Simulation summary

We ran r2SCAN meta-GGA on the (1 0 1) facet of tetragonal TmPt2Si2 (thulium platinum silicide) (I4/mmm) and found that its vacuum work function is 3.65 eV. We ran r2SCAN meta-GGA on hexagonal intermetallic Re3Ni (P63/mmc) and found that its E_form is -0.12 eV atom⁻¹. We ran r2SCAN meta-GGA on A15 Nb3Ga and found that its density ρ is 8.41 g/cc, its signed distance to the hull of all other phases (positive above) is 45 meV per atom, its cohesion energy is 5.77 eV atom⁻¹ and its density of states at the Fermi energy is 1.55 per eV per atom. We ran DD-r2SCANH with spin-orbit coupling on Rb2AgTaS4 (Fddd) and found that its DD-r²SCANH Eg(min. direct) − Eg(fundamental) is 0.00 eV. We ran r2SCAN meta-GGA on orthorhombic Li2MgSiS4 (Pmn21) and found that its mean atomic volume is 20.1 Å3/atom. When tetragonal Tl2CdGeSe4 (I-42m) is calculated with r2SCAN+rVV10, the mean atomic volume is 26.9 Å3/atom. We ran DD-r2SCANH with spin-orbit coupling on rhombohedral TlLaSe2 (thallium lanthanum selenide) (R-3m) and found that its DD-r²SCANH Eg(min. direct) − Eg(fundamental) is 0.49 eV. When rhombohedral Sr2BiCl (strontium bismuth chloride) (R-3m) is calculated with r2SCAN+rVV10, the highest nuclear quadrupole resonance frequency of ²⁰⁹Bi is 39.0 MHz. We ran HSE06 hybrid DFT on cubic K2SiF6 (Fm-3m) and found that its calculated minimum direct band gap is 10.14 eV. When K2SiF6 (Fm-3m) is measured, the optical gap is 9.6 eV (powder, 7.3 K, exciton peak in synchrotron VUV luminescence excitation spectrum). When Zn3BeSe4 (P-43m) is calculated with r2SCAN+rVV10, the mean atomic volume is 21.0 Å3/atom. We ran r2SCAN+rVV10 on cubic Cs2KYCl6 (cesium potassium yttrium chloride) (Fm-3m) and found that its bulk elastic modulus is 21 GPa. When Ba2BiCl (R-3m) is calculated with HSE06 hybrid DFT, the calculated Eg is 1.25 eV. We ran r2SCAN meta-GGA on double perovskite Ba2LuNbO6 and found that its E_form is -3.41 eV atom⁻¹. We ran anisotropic Eliashberg theory in r2SCAN on cubic AcH2 (actinium hydride) (Fm-3m) and found that its superconducting transition temperature from anisotropic Eliashberg theory with the r2SCAN functional is 0.0 K. We ran HSE06 hybrid DFT on Cs2LiLuBr6 (Fm-3m) and found that its calculated minimum direct band gap is 5.63 eV. When rhombohedral TiNBr (R-3m) is calculated with HSE06 hybrid DFT, the calculated Eg is 1.45 eV. When rhombohedral KTlO2 (potassium thallium oxide) (R-3m) is calculated with HSE06 hybrid DFT, the calculated Eg is 2.08 eV. When orthorhombic K2TiO3 (potassium titanium oxide) (Cmcm) is calculated with HSE06 hybrid DFT, the E_form is -2.50 eV atom⁻¹. Measurements on it find a formation enthalpy of -1610 kJ/mol. We ran r2SCAN meta-GGA on cubic SrNiH3 (strontium nickel hydride) (Pm-3m) and found that its E_form is -0.46 eV atom⁻¹. When cubic Tl3GaF6 (thallium gallium fluoride) (Fm-3m) is calculated with HSE06 hybrid DFT, the calculated minimum direct band gap is 4.25 eV. We ran HSE06 hybrid DFT on tetragonal Na2SnF6 (sodium tin fluoride) (P42/mnm) and found that its calculated minimum direct band gap is 7.71 eV. When trigonal K2TiF6 (potassium titanium fluoride) (P-3m1) is calculated with r2SCAN+rVV10 (remark: without LO-TO splitting), the top zone-centre optical mode is 610 1/cm. Experimentally, it has a highest zone-centre phonon of 614 cm⁻¹ (trigonal, powder, Raman and INS). We ran r2SCAN+rVV10 on cubic perovskite CsPbBr3 and found that its effective mass of electrons is 0.27 m0. We ran r2SCAN meta-GGA on tetragonal intermetallic PtHg (P4/mmm) and found that its density ρ is 18.67 g/cc, its signed distance to the hull of all other phases (positive above) is 84 meV per atom, its cohesion energy is 3.08 eV atom⁻¹ and its density of states at the Fermi energy is 0.24 per eV per atom.